Calculated properties

[DFT (PBEsol)] Co [#227], Rh on a lattice site (Rh_{Co}) (16-fold site), 1 of 24 replaced: substitution energy = -0.27 eV
[DFT (PBE)] TiSi2, (001)-oriented film, ca. 7 Å thick, outermost silicon exchanged for tin: workfunction = 4.04 eV
[PET-OMAD-S+D3(BJ) (machine-learned potential)] TiSn2S6 [#12], two-dimensional structure, 1L: cleavage energy = 0.57 J m-2
[PET-MAD-S 1.6 (machine-learned potential)] Mg2Y4Ge3Sb [#38]: B0 = 65 GPa
[HSE06@PBE] InAlPAs [Cc], (010) surface, 8.2 Å film: electron affinity = 3.75 eV
[DFT (PBE)] CuAu-I-type Ga2SbAs, neutral Ga-on-Sb antisite defect (Ga_{Sb}), 32-atom supercell: average nearest-neighbor outward relaxation at the defect site = -0.143 Å, displacement d_max of the most displaced host atom = 0.171 Å
[DFT (PBEsol)] ZnSiN2 [#156]: lowest optical phonon frequency at Γ (imaginary shown as negative) = 162.1 cm⁻¹
[DFT (PBEsol)] MgZnSn2O6 [#146]: theoretical band gap = 1.92 eV
[DFT (PBEsol)] Cd2MgS3 [P3m1], (11-20) surface, 8.2 Å film: theoretical band gap = 2.09 eV
[DFT-LDA] SnGeSi2O8 [P3] (remark: doubtful: it includes the strain energy of another functional's geometry): formation enthalpy = -2.29 eV per atom
[RPBE] HfS2, two-dimensional structure: theoretical largest spacing between adjacent energy levels near the Fermi level = 1.379 eV, theoretical occupied-unoccupied gap = 1.379 eV
[SCAN] SrCuP [#194], neutral Cu self-interstitial (Cu_{i}), 24-atom supercell, referenced to the pure elements (remark: doubtful: it includes the strain energy of another functional's geometry): defect formation enthalpy ΔHf = 2.96 eV
[PBE+D3] MgZn5O6 [#157]: average electron effective mass = 0.19 mₑ
[DFT (PBE)] In3AlGa2P3As3 (10-10) [#157], 12.3 Å thick film: theoretical band gap = 1.01 eV
[DFT (PBEsol)] Ta3SnS6 [#193], neutral vacancy on the Ta sublattice (V_{Ta}) (site 2 of 2), 40-atom supercell, referenced to the pure elements: defect formation enthalpy ΔHf = 5.28 eV
[PET-OMat-S (machine-learned potential)] MnBi2Te4, neutral Te vacancy (next to 3 Mn) in a sheet, 28-atom cell, from the pure elements: defect formation enthalpy ΔHf = 2.00 eV
[PET-OMAD-S (machine-learned potential)] Te [#221]: volume per atom = 31.1 Å³ per atom; vs experiment: Te (P3121): volume = 34.00 Å³/atom (diffraction)
[PBE+D3(BJ)] VTaSe4 [#187], neutral vacancy on the Ta sublattice (v_{Ta}), 24-atom supercell: near-Fermi-level density of states (DOS, window half-width ≈ 0.4 eV) = 0.521 states/eV per atom, spin polarization near the Fermi level = -14.41 %, total spin moment ms of the cell = 3.314 μ_B, max. atomic spin moment ms = 0.825 μ_B
[MACE-MPA-0 (machine-learned potential)] PdNiGe2 [#31]: volume per atom = 15.2 Å³ per atom
[DFT (PBEsol)] wurtzite-derived MgGeN2 (100), 8.2 Å thick film: E_surf = 1.75 J m-2
[DFT-LDA] Sn2GeSi [#25]: volume per atom = 26.9 Å³ per atom
[BLYP] WMoSi4 (010) [#65], 15.6 Å thick film: theoretical band gap = 0.00 eV
[DFT (PBE)] In [#217], Mg on a lattice site (Mg_{In}) (site 1 of 4), 1 of 29 replaced (remark: doubtful): near-Fermi-level density of states (DOS, window half-width ≈ 0.4 eV) = 0.452 states/eV per atom
[DFT (PBE)] Mn2AlB2 MAB phase [#65], Br atom occupying a B lattice site (Br_{B}), 1 of 10 replaced: substitution energy = 8.24 eV